First-principles data

[PBE] HfTiS2Se2, 2D form (remark: doubtful): density of states within about 0.2 eV of the Fermi energy = 0.117 states/eV per atom
[mBJ] Sc2O2Se in #139, at 10 GPa: directionally averaged hole effective mass (harmonic mean) = 0.521 m0
[PBEsol] GaAl5P2Sb4 in #8: mean atomic volume = 26.0 Å^3/atom
[PBE] TaSiC2 in #156, +1.5% uniaxial strain along [0001]: mean atomic volume = 12.5 Å^3/atom
[r²SCAN+D3(BJ)] TiSn3Se8 in #12, +2% biaxial strain in the (100) plane: first-shell Sn bond distance (max.) = 2.759 Å, strain perpendicular to the (100) plane = -2.332 %
[LDA] ordered GeTe0.5Se0.5 in #26: electron band mass = 0.23 m0
[CHGNet 0.3.0 (machine-learned potential)] rock-salt AlAs in #225: mean atomic volume = 18.5 Å^3/atom [experiment: AlAs (F-43m): volume = 22.67 Å³/atom (diffraction)]
[PBE] ordered RuGe0.25Si0.75 in #146, -0.75% uniaxial strain along [0001]: strain energy per atom = 0.773 meV per atom, uniaxial tensile stress (negative in compression) = -2.350 GPa
[SevenNet-l3i5 (machine-learned potential)] Fe3CoPtNi in #99, +0.5% biaxial strain in the (001) plane: strain energy per atom = 0.244 meV per atom, average in-plane stress (σ_xx + σ_yy)/2 (tensile > 0) = 0.693 GPa
[PBE] CuI, sheet, +3% uniaxial strain in its plane, at right angles to a shortest lattice vector, other dimensions held: strain energy per atom = 2.817 meV per atom, uniaxial membrane stress (negative in compression) = 0.796 N/m
[PET-OMat-S (machine-learned potential)] In3GaAsBi3 in Pmm2: Hill-averaged shear modulus G_H = 16.69 GPa, Young's modulus (Voigt–Reuss–Hill average) = 42.99 GPa
[PBEsol+D3(BJ)] ordered Cd0.75Zn0.25S in #215: Hill-averaged shear modulus G_H = 19.85 GPa, Young's modulus (Voigt–Reuss–Hill average) = 54.47 GPa, C11 = 85.64 GPa, C12 = 63.35 GPa, C44 = 29.21 GPa